{"formula": "BiSb3Te6", "case": "two-dimensional crystal", "xc": "GLLB-SC", "theoretical energy gap [eV]": 1.40}
{"formula": "As2S3", "sg": "P21/c", "case": "two-dimensional crystal, number of layers: 1", "xc": "PBE+D3", "ionization potential (IP) [eV]": 5.53}
{"formula": "Al2BP3", "sg": "P3m1", "case": "substitutional Cd impurity at the Al site (site 1 of 2), on 1 of 8 sublattice sites", "xc": "r2SCAN", "unit-cell parameter a [angstrom]": 3.646, "c lattice constant [angstrom]": 9.267, "average distance from the dopant site to its 4 nearest neighbors [angstrom]": 2.470, "lattice volume change on a per-atom basis [%]": 1.183}
{"formula": "HfTi2GeO8", "sg": "P2/m", "case": "neutral Ge-on-Ti antisite, 24-atom cell, from the pure elements", "xc": "PBE", "formation enthalpy [eV]": 4.54}
{"formula": "ZrGa2-type Al2Ti", "xc": "PBEsol", "density of electronic states g(E) within roughly 0.2 eV on either side of the Fermi level [states/eV per atom]": 0.438}
{"formula": "CaSb2Zn2(11-20) surface", "sg": "P-3m1", "case": "film thickness 9.0 Å", "xc": "PBEsol", "theoretical energy gap [eV]": 0.90, "measured": "bulk CaSb2Zn2 (P-3m1): band gap 0.26 eV (polycrystal, thermal gap from the Seebeck maximum)"}
{"formula": "FeGe2", "sg": "I4/mcm", "case": "(101) surface, 5.6 Å film", "xc": "PBE", "remark": "not the ground state", "workfunction [eV]": 4.25}
{"formula": "LiCoF4", "sg": "P21/c", "case": "(010) surface, 7.2 Å film", "xc": "r2SCAN", "remark": "not the ground state; doubtful", "theoretical energy gap [eV]": 1.15}
{"formula": "chalcopyrite GaInP2(110) surface", "case": "film thickness 4.0 Å", "xc": "vdW-DF2", "theoretical energy gap [eV]": 1.84, "measured": "bulk Ga0.5In0.5P (alloy, F-43m): band gap 1.9 eV (298 K, direct, random alloy (disordered Ga/In))"}
{"formula": "Mo3SSe2Te3", "case": "two-dimensional crystal", "xc": "MACE-MPA-0 (machine-learned potential)", "ΔHf [eV atom⁻¹]": -0.50}
{"formula": "TaNb2C3", "sg": "P-3m1", "case": "W substituting for Nb, 1 in 8", "xc": "PBE", "density of electronic states g(E) within roughly 0.4 eV on either side of the Fermi level [states/eV per atom]": 0.347}
{"formula": "L10 CoNi(110) surface", "case": "film thickness 5.1 Å", "xc": "PBEsol", "workfunction [eV]": 4.93}
{"formula": "GaN3Sc2", "sg": "P-3m1", "case": "substitutional Cd impurity at the Ga site, on 1 of 4 sublattice sites", "xc": "r2SCAN", "remark": "doubtful: the moment doesn't fit the electron count, so bands are partly filled on this k-mesh", "total spin magnetic moment of the cell [μ_B]": 0.577, "largest on-site spin moment [μ_B]": 0.058}
{"formula": "Hf6C5", "sg": "C2/m", "case": "neutral Hf vacancy (site 2 of 2), 33-atom cell, C-rich", "xc": "PET-OMAD-S (machine-learned potential)", "formation enthalpy [eV]": 4.86}
{"formula": "Ga2STe3Tl2", "sg": "Cmcm", "xc": "PBE", "hole effective mass (harmonic mean over directions) [m0]": 0.551}
{"formula": "Ge2Si9Sn", "sg": "P31m", "xc": "HSEsol", "theoretical energy gap [eV]": 0.78}